Calculated properties

| compound | symmetry | system | functional | remark | result | lab value |
|---|---|---|---|---|---|---|
| AgAuS2 | C2/m, #12 | - | HSE | - | theoretical band gap 0.64 eV | - |
| Cl2Cu2O6Se2Sr | P2_1, #4 | - | r²SCAN+U | - | bulk modulus 46 GPa | - |
| CaO | - | temperature: 300, carriers: electrons, doping: 19 | phonons at Γ and the response to a field (r²SCAN+rVV10) | - | static permittivity, as AMSET was given it 13.5; polar phonon's effective energy 71 meV | - |
| Cu2S4SnZn | I-4, #82 | - | Boltzmann equation in r²SCAN | - | share of the lattice thermal conductivity that is tunnelling between modes at 300 K by the Boltzmann equation in r2SCAN 1.00 %; ratio of the best direction's lattice thermal conductivity to the worst's at 300 K by the Boltzmann equation in r2SCAN 1.03; lattice thermal conductivity in its worst direction at 300 K by the Boltzmann equation in r2SCAN 9.29 W/(m K); mean width of the phonons, as a share of their frequency, at 300 K by the Boltzmann equation in r2SCAN 2.10 %; mean lattice thermal conductivity in r2SCAN at 300 K 9.38 W/(m K) | thermal conductivity 5.1 W/(m K) (single crystal, 295 K, 3-omega method) |
| Ca3Ga3Sn2O12 | Ia-3d | - | r²SCAN | - | volume 12.5 Å³ per atom | - |
| rock-salt CTi | - | - | r²SCAN | - | energy of formation -0.98 eV per atom | formation enthalpy -185 kJ/mol (NaCl type, 298 K) |
| ZnZrCl6 | P-31c | - | r²SCAN+rVV10 | - | bulk modulus 17 GPa | - |
| BrCuO2Sr2 | R-3m, #166 | - | HSE | - | net moment 0.00 μB per atom | - |
| FeO6PdSr2 | R-3, #148 | - | r²SCAN+U | - | density 5.98 g/cm³; energy above competing phases 39 meV/atom; states at Fermi level 0.80 per eV per atom | - |
| Na2O4PtZn | P2/m, #10 | (001) surface | r²SCAN | - | surface energy 1.15 J/m² | - |
| In2SeTe2 | Cc, #9 | - | r²SCAN | - | energy of formation -0.53 eV per atom | - |
| MnMoN2 | P6_3/mmc, #194 | - | r²SCAN | - | density 7.45 g/cm³; energy above competing phases -55 meV/atom; cohesive energy 5.26 eV/atom | - |
| O12OsPr6 | R-3, #148 | - | r²SCAN | 4f moments left out; the magnetic order is undecided | net moment 0.11 μB per atom | - |
| Sc4Sb3Te | Cmmm | (201) surface | r²SCAN | - | work function 3.82 eV | - |
| AsMnO8Y2 | I-4m2, #119 | - | HSE | - | theoretical band gap 3.31 eV | - |
| Ca2O8Pt3 | R-3m, #166 | temperature: 300, mass of: Pt, mass: 72.6 | Boltzmann equation in r²SCAN, with Pt's mass set to 72.6 | - | share of the lattice thermal conductivity that is tunnelling between modes at 300 K by the Boltzmann equation in r2SCAN, with one element's mass changed 1.11 %; share of the heat-carrying phonons' scattering that is by four-phonon collisions at 300 K by the Boltzmann equation in r2SCAN, with one element's mass changed 3.1 %; free path beyond which half of the heat is carried at 300 K by the Boltzmann equation in r2SCAN, with one element's mass changed 89.4 nm; lattice thermal conductivity along a at 300 K by the Boltzmann equation in r2SCAN, with one element's mass changed 34.21 W/(m K); lattice thermal conductivity along b at 300 K by the Boltzmann equation in r2SCAN, with one element's mass changed 34.21 W/(m K); lattice thermal conductivity along c at 300 K by the Boltzmann equation in r2SCAN, with one element's mass changed 18.84 W/(m K) | - |
| BCLi | P6_3/mmc, #194 | - | Boltzmann equation in r²SCAN | - | share of the lattice thermal conductivity that is tunnelling between modes at 300 K by the Boltzmann equation in r2SCAN 0.39 %; ratio of the best direction's lattice thermal conductivity to the worst's at 300 K by the Boltzmann equation in r2SCAN 4.77; lattice thermal conductivity in its worst direction at 300 K by the Boltzmann equation in r2SCAN 27.11 W/(m K); mean width of the phonons, as a share of their frequency, at 300 K by the Boltzmann equation in r2SCAN 0.70 %; mean lattice thermal conductivity in r2SCAN at 300 K 95.3 W/(m K) | - |
| BaGa4O7 | C2/c, #15 | - | r²SCAN | - | density 4.87 g/cm³; energy above competing phases 23 meV/atom; cohesive energy 5.07 eV/atom | - |
| CsErS2 | R-3m, #166 | - | a thermal average over PBEsol's bands (fitted to HSE06's) | - | holes' conductivity mass on HSE06's bands 0.900 mₑ | - |
| Ir4Mg3Zr | P4/mmm, #123 | - | r²SCAN | - | energy of formation -0.61 eV per atom | - |
| pyrochlore In2Mn2O7 | - | - | r²SCAN+U | - | shear modulus 110 GPa; Young's modulus 282 GPa | - |
| Sc4Ni2C5 | Pmm2 | - | r²SCAN | - | volume 11.8 Å³ per atom | - |
| Ba3NaO21Ta3Ti5 | Cmc2_1, #36 | - | r²SCAN | - | volume 12.8 Å³ per atom | - |
| Li7W5O16 | Cm | - | r²SCAN+U+rVV10 | - | lowest optical vibration -255 cm⁻¹ | - |